{"formula": "CuAgSbO3", "sg": "Pc", "case": "at 2.5 GPa", "xc": "r²SCAN", "remark": "doubtful", "hole effective mass mh* harmonically averaged over directions [m_e]": 2.576}
{"formula": "hexagonal delafossite CuO2Sc", "case": "shear strain of +1.2% between the [1-100] and [11-20] directions", "measured": "unstrained CuO2Sc (3-layer polytype, R-3m): optical gap 3.88 eV (powder, UV-vis absorption spectra)", "xc": "DD-r2SCANH", "calculated lowest direct band-gap energy E_dir [eV]": 4.051}
{"formula": "LaO6Sr2W", "sg": "C2/m", "xc": "GGA-PBEsol", "average volume per atom [Å³ per atom]": 14.8}
{"formula": "C8H6Se2", "sg": "P21/c", "xc": "HSE06+D3", "remark": "doubtful: the result may have an error that comes from the set-up or the analysis", "electron effective mass [m_e]": 2.79}
{"formula": "CoNi3Si4Y2", "sg": "P-4m2", "case": "ε_biax = +1.5% in the (100) plane, all other strains zero", "xc": "r²SCAN", "magnetic moment per atom [Bohr magnetons per atom]": 0.09}
{"formula": "Al6Co6Ti", "sg": "Immm", "case": "under biaxial strain of -1% in the (001) plane", "xc": "GGA-PBEsol", "lattice parameter along the a axis [Å]": 4.814, "cell length b [Å]": 7.907, "lattice parameter c [Å]": 8.411, "density ρ [g/cc]": 5.843, "average nearest-neighbor distance [Å]": 2.435, "min. Ti–1NN distance [Å]": 2.614}
{"formula": "As2CaCePd2", "sg": "Pmma", "xc": "PET-OMat-S (machine-learned potential)", "Voigt–Reuss–Hill shear modulus [GPa]": 30.95, "Hill-averaged Young's modulus [GPa]": 82.15, "Poisson's ratio from the Hill-averaged bulk and shear moduli": 0.327, "longitudinal sound speed in the polycrystalline material [km/s]": 4.135, "polycrystalline transverse sound velocity [km/s]": 2.095, "Debye temperature (elastic) [K]": 252.2}
{"formula": "zinc-blende GeSi", "case": "-3.6% axial strain along [001] at fixed cross-section", "xc": "GFN1-xTB (tight binding)", "strain energy [meV per atom]": 11.29, "uniaxial stress (tension positive) [GPa]": -4.409}
{"formula": "AlAsGaP", "sg": "P3m1", "case": "under biaxial strain of +1.5% in the (0001) plane", "xc": "PET-MAD-S 1.6 (machine-learned potential)", "average volume per atom [Å³ per atom]": 22.2}
{"formula": "CoMn6Ni4Pt", "sg": "Amm2", "xc": "HSE06", "magnetic moment per atom [Bohr magnetons per atom]": 2.42}
{"formula": "C4H12Br4FeAs", "sg": "F-43m", "case": "2 GPa", "xc": "r2SCAN+rVV10", "average volume per atom [Å³ per atom]": 13.1}
{"formula": "BrCa2N2", "sg": "C2/c", "case": "under biaxial strain of -1% in the (010) plane", "xc": "GGA-PBEsol", "remark": "doubtful: the average over energy may be far from the value at the Fermi level itself, and can even change the other way", "DOS near EF (about ±0.2 eV) [states/eV per atom]": 0.397}